When CsCl3 (space group R-3m, no. 166) is calculated with r2SCAN+rVV10, the ρ is 3.24 g/cm^3, the energy above the lowest-energy combination of other phases is -23 meV atom⁻¹ and the crystal binding energy relative to isolated atoms is 2.51 eV per atom.

When Mg3NiPt2Sn3 (space group Imm2, no. 44) is calculated with r2SCAN, from the optical spectrum, the conduction-electron plasma energy is 6.33 eV.

We ran r2SCAN meta-GGA on Th4MoRuC4 (space group Cmmm, no. 65) and found that its magnetic moment is 0.00 μB per atom.

We ran GGA-PBEsol on BaAlGe (space group P63/mmc, no. 194) and found that its electron-phonon-coupling-weighted log-average phonon energy is 7.2 meV, its clean-limit London penetration depth is 83 nm, its clean-limit coherence length is 45 nm, its relative width of the superconducting gap distribution on the Fermi surface is 32 % and its λ × mean-squared phonon energy is 139 meV².

In experiments on NaTaO3 (orthorhombic perovskite, Pnma), the formation enthalpy is -1378 kJ/mol, or -2.856 eV/atom (powder, 298 K, oxide melt solution calorimetry with thermochemical cycle). We ran r2SCAN meta-GGA on NaTaO3 (space group R3m, no. 160) and found that its formation energy is -2.88 eV per atom.

We ran r2SCAN meta-GGA on gamma-TiH (space group P42/mmc, no. 131) and found that its lowest intraband plasma frequency over all polarization directions is 2.53 eV, its maximum plasma frequency over all directions is 4.43 eV, its root mean square Fermi velocity is 3.09 10⁵ m/s, its product of bulk resistivity and electron mean free path is 15.3 10⁻¹⁶ Ω m², its resistivity–mean free path product along the most favorable axis is 8.8 10⁻¹⁶ Ω m² and its resistivity times electron mean free path along the axis where the product is largest is 24.4 10⁻¹⁶ Ω m².

When SrCaTi2O6 (space group Pmc21, no. 26) is calculated with r2SCAN meta-GGA, the magnetic moment is 0.00 μB per atom.

When RbB5C (space group P4mm) is calculated with r2SCAN meta-GGA, the ion-clamped dielectric constant is 5.91, the frequency of the lowest-lying optic mode at the zone centre is 214 cm^-1 and the max. Gamma-point phonon frequency (incl. LO/TO splitting) is 1199 cm^-1.

When Rb2At6IBr (space group P1, no. 1) is calculated with r2SCAN+rVV10 (remark: without LO-TO splitting), the highest optical phonon frequency at Γ is 133 cm^-1.

When CeNF (space group P4/nmm, no. 129) is calculated with HSE06 hybrid DFT, the calculated energy gap is 2.51 eV.

When RbNbO2Cl2 (space group P21/m, no. 11) (gap: HSE06, wavelength: 589, thickness: 500) is calculated with r2SCAN+rVV10, the calculated Kane energy at the minimum direct band gap is 0.01 eV.

We ran GGA-PBE on CsSn2As2 (space group R-3m) and found that its formation energy is -0.27 eV per atom.

When Ni3Hg2S2 (space group R-3m) is calculated with GGA-PBEsol, the phonon-limited temperature coefficient of resistivity α (300 K) is 0.37 % per K.

We ran r2SCAN+rVV10 on Na2CaSnTe4 (space group I-42m, no. 121) (remark: without LO-TO splitting) and found that its highest optical phonon frequency at Γ is 194 cm^-1.

We ran rev-vdW-DF2 on Li2MgCdSb2 (space group I-42d, no. 122) and found that its atomic volume is 24.6 Å³/atom.

When PbLaBS4 (space group P21) is calculated with r2SCAN meta-GGA, the atomic volume is 22.6 Å³/atom.

We ran r2SCAN+rVV10 on BiCr3S6 (space group C2/m, no. 12) and found that its electron density-of-states effective mass is 1.34 m_0, its electron effective mass in the lightest direction is 0.12 m_0, its heaviest principal electron mass is 5.06 m_0, its vertical energy gap from the conduction band edge to the next band up is 0.39 eV, its DOS effective mass md* for holes is 0.96 m_0 and its effective hole mass mh* along the direction of smallest mass is 0.32 m_0.

We ran an independent-particle absorption spectrum (r2SCAN+rVV10, shifted to HSE06's gap) on RbSnF3 (space group Pmmn, no. 59) (remark: by direct transitions alone, 0.18 eV above the indirect gap) and found that its photon energy at which the absorption coefficient reaches 1 μm⁻¹ is 4.72 eV.

We ran r2SCAN+rVV10 on KYHgTe3 (space group Cmcm, no. 63) and found that its magnetic moment is 0.00 μB per atom.

Experiment gives PbI2 (2H, P-3m1) an electronic permittivity of 5.9 (along c). We ran r2SCAN meta-GGA on PbI2 (space group P-62m, no. 189) and found that its ion-clamped dielectric constant is 8.43.

When CaB2C2 (space group P4/mbm, no. 127) is calculated with r2SCAN meta-GGA, the ρ is 2.67 g/cm^3, the energy above the lowest-energy combination of other phases is 22 meV atom⁻¹, the crystal binding energy relative to isolated atoms is 6.35 eV per atom and the DOS(EF) is 0.11 per eV per atom.

We ran r2SCAN meta-GGA on VMoB3 (space group Cmcm, no. 63) and found that its ρ is 6.76 g/cm^3, its energy above the lowest-energy combination of other phases is 16 meV atom⁻¹, its crystal binding energy relative to isolated atoms is 6.43 eV per atom and its DOS(EF) is 0.38 per eV per atom.

When Hf2Ga (space group I4/mcm, no. 140) is calculated with r2SCAN meta-GGA, the ρ is 12.06 g/cm^3, the energy above the lowest-energy combination of other phases is -9 meV atom⁻¹, the crystal binding energy relative to isolated atoms is 5.65 eV per atom and the DOS(EF) is 0.83 per eV per atom.

When YBiXe2F6 (space group Fm-3m) is calculated with r2SCAN, of the electrons alone, at long wavelengths, the optical index n is 1.720 and the refractive index anisotropy (Δn) is 0.000.

We ran r2SCAN meta-GGA on BaI4 (space group P21, no. 4) and found that its ρ is 4.63 g/cm^3, its energy above the lowest-energy combination of other phases is 16 meV atom⁻¹ and its crystal binding energy relative to isolated atoms is 2.65 eV per atom.

When La3Sc (space group Pm-3m, no. 221) is calculated with r2SCAN meta-GGA, the ρ is 5.67 g/cm^3, the crystal binding energy relative to isolated atoms is 3.91 eV per atom and the DOS(EF) is 1.16 per eV per atom.

We ran r2SCAN meta-GGA on AcSnO2Br (space group I4mm, no. 107) and found that its atomic volume is 22.2 Å³/atom.

When RaPb2Cl6 (space group Immm, no. 71) is calculated with DD-r2SCANH with spin-orbit coupling, the calculated energy gap is 5.30 eV.

We ran r2SCAN meta-GGA on Li2Si3B2O10 (space group P3121, no. 152) and found that its atomic volume is 10.4 Å³/atom.

We ran r2SCAN meta-GGA on Sb2(AsO4)(PO4) (space group P21/m, no. 11) and found that its ρ is 4.53 g/cm^3, its energy above the lowest-energy combination of other phases is 15 meV atom⁻¹ and its crystal binding energy relative to isolated atoms is 4.53 eV per atom.

We ran HSE06 hybrid DFT on In2Te3Se2 (space group Cmc21, no. 36) and found that its calculated energy gap is 1.22 eV.

When Li2CuO2 (space group C2/m, no. 12) is calculated with r2SCAN meta-GGA, the calculated energy gap is 1.30 eV.